Calculations on RuFeSe4 [P2/m] with WC yield a Hill shear modulus of 89.70 GPa, an isotropic Young's modulus in the Voigt–Reuss–Hill (VRH) scheme of 222.7 GPa, a VRH Poisson's ratio of 0.241, a polycrystalline longitudinal sound velocity of 5.928 km s⁻¹ and a speed of sound (shear waves, polycrystal) of 3.462 km s⁻¹. With PBE, we obtain for La4CoCd [F-43m] a unit-cell edge length a of 14.12 angstrom. As measured, LiNiO2 (R-3m) at ambient pressure has a density of 4.8 g/cm³. With PBEsol, we obtain for LiNiO2 [R-3m] (pressure: 10 GPa) a mass density of 5.239 g/cc, a mean NN distance of 1.952 angstrom and a mean distance d_avg of the 4 nearest atoms from the Ni site of 1.925 angstrom. Measurements on SiC (phase not stated) find a bulk modulus of 224 GPa. With EDIP (force field), we obtain for 2H-SiC (initialized in the wurtzite phase) an incompressibility of 226 GPa. Calculations on Mg3CdS4 [P-43m] ((111) in-plane biaxial strain of -4.5%, no out-of-plane cell relaxation) with PBEsol yield a mean NN distance of 2.379 angstrom, a minimum first-shell coordination distance d_min of Mg of 2.368 angstrom and a distance from Mg to its farthest first-shell neighbor of 2.378 angstrom. Calculations on NiAs-type NiSb (relaxed from P63/mmc) with PBEsol yield an electronic DOS in a window of about ±0.2 eV centered on the Fermi energy of 0.504 states/eV per atom and an avg. Fermi velocity v_F of 6.205 10⁵ m/s. Calculations on Mn3PtTe4 [C2/m] (alternating spin-up and spin-down (010) planes) with LDA yield a net magnetization of 0.00 μ_B/atom. With PBE, we obtain for YGa2Al3N6 [P3m1] ((11-20) biaxial strain, ε = +2%) a volume per atom of 12.5 Å³/atom. With MACE-MPA-0 (machine-learned potential), we obtain for Sc2ZnO4 spinel (remark: without LO-TO splitting) a maximum zone-center phonon frequency (no LO-TO splitting) of 603 1/cm. Calculations on CsRbCl2 [P-3m1] with PBEsol yield a ΔE_f of -1.97 eV/atom. Experiment gives unstrained WO3 (P21/c) a volume of 13.24 Å³/atom (diffraction). With PBEsol, we obtain for ReO3-type WO3 (-3% uniaxial strain parallel to [110]) a volume per atom of 13.5 Å³/atom. With PBEsol, we obtain for La3FeAl2O9 [P4/mmm] (-3.6% biaxial strain in the (001) plane) a volume per atom of 10.3 Å³/atom. Calculations on ZrTi7N4 [Cm] with PET-OMat-S (machine-learned potential) (remark: without LO-TO splitting) yield a maximum zone-center phonon frequency (no LO-TO splitting) of 627 1/cm. With PBEsol+U, we obtain for CsKMnF4 [I4mm] a net magnetization of 0.71 μ_B/atom. With HSE06@PBE, we obtain for Mg2ZnO3 [P-3m1] ((0001) biaxial strain, ε = -0.75%) a theoretical energy band gap of 5.03 eV. Calculations on Mn2ZrTiO6 [R3] (+1.5% biaxial strain in the (0001) plane) with SevenNet-0 (machine-learned potential) yield a volume per atom of 12.2 Å³/atom. Calculations on VWGe2Si2 [P4/mmm] ((001) biaxial strain, ε = +1%) with r2SCAN yield a volume per atom of 14.1 Å³/atom. Calculations on NaLiBa2As2 [P-62m] ((10-10) biaxial strain, ε = -3%) with PBE yield a cell parameter along the c axis of 9.198 angstrom, a mass density of 4.391 g/cc, a mean NN distance of 3.034 angstrom, a minimum first-shell coordination distance d_min of Na of 3.030 angstrom, a distance from Na to its farthest first-shell neighbor of 3.809 angstrom and a perpendicular strain ε_⊥ along the (10-10) normal of 3.280 %. Calculations on GeF2 [P212121] ((100) biaxial strain, ε = -4.5%) with rev-vdW-DF2 yield a distance from F to its farthest first-shell neighbor of 1.916 angstrom and a perpendicular strain ε_⊥ along the (100) normal of 8.940 %. With PBEsol, we obtain for CoNi3 [I4/mmm] (+1% uniaxial strain parallel to [001]) a volume per atom of 10.5 Å³/atom. With PET-OMAD-S (machine-learned potential), we obtain for zinc-blende CuBr (uniaxial strain ∥ [111]: +2%, transverse dimensions constant) an E(ε) − E(0) of 2.049 meV/atom and a uniaxial stress (+ tensile, − compressive) of 1.487 GPa. Calculations on RhPt [R-3m] ((0001) in-plane biaxial strain of +1.6%, no out-of-plane cell relaxation) with PBE yield a theoretical energy band gap of 0.00 eV. With LDA, we obtain for barium monoferrite (BaFe2S4) [I4/m] (-1% uniaxial strain parallel to [100]) a net magnetization of 0.00 μ_B/atom. With PET-OMAD-S (machine-learned potential), we obtain for HfSnO4 [Cmmm] (+2.4% uniaxial strain parallel to [100]) (remark: without LO-TO splitting) a maximum zone-center phonon frequency (no LO-TO splitting) of 730 1/cm. With PET-OMat-S (machine-learned potential), we obtain for CoRuGeSi [Pm] a volume per atom of 13.5 Å³/atom. Calculations on L10 PtNi [P4/mmm] (pressure: 8 GPa) with SevenNet-0 (machine-learned potential) yield a volume per atom of 13.0 Å³/atom. With PBE, we obtain for MgMn6Sn6 [P6/mmm] (alternating spin-up and spin-down (10-11) planes) a net magnetization of 0.00 μ_B/atom. With PBE, we obtain for TiCo3 [I4/mmm] an electronic DOS in a window of about ±0.2 eV centered on the Fermi energy of 1.243 states/eV per atom, an avg. Fermi velocity v_F of 2.179 10⁵ m/s, a spin polarisation in the vicinity of the Fermi level of -59.22 % and a largest atomic spin magnetic moment of 1.195 μ_B. In experiments on HfO2 (phase not stated), the smallest direct gap is 5.9 eV. Calculations on anatase HfO2 [I41/amd] with HSE06 yield a theoretical direct band gap of 6.312 eV. Calculations on KAuZrS3 [Cmcm] with PBE yield a m_h* (harmonic average over directions) of 0.623 m_e. With PBE, we obtain for BaSeS [Cc] a volume per atom of 32.2 Å³/atom. With PET-OMat-S (machine-learned potential), we obtain for Al2NP [P3m1] ((0001) biaxial strain, ε = -2%) a lowest Γ-point phonon frequency excluding acoustic modes (imaginary reported as negative) of 186.0 1/cm.